{"formula": "GaAlN2", "sg": "P3m1, trigonal", "case": "+3% biaxial strain in the (0001) plane", "xc": "GGA-PBEsol", "lowest zone-centre optic mode frequency (negative when imaginary) [cm⁻¹]": 87.76, "average electronic part of the relative permittivity": 5.342, "zero-frequency electronic refractive index (directional average)": 2.311, "birefringence (ne − no)": 0.009, "experiment": "Al0.5Ga0.5N (alloy, P63mc): electronic permittivity = 4.4 (film, in the basal plane, infrared ellipsometry)"}
{"formula": "ZnCdGa4Se8", "sg": "C2, monoclinic", "xc": "PET-OMat-S+D3(BJ) (machine-learned potential)", "isotropic shear modulus μ (Hill approximation) [GPa]": 23.08, "Hill-averaged Young's modulus [GPa]": 58.11, "Poisson's ratio (Hill)": 0.259, "longitudinal wave velocity of the polycrystalline aggregate [km/s]": 3.680, "vt (polycrystal) [km/s]": 2.100, "θD from the mean sound velocity [K]": 238.7}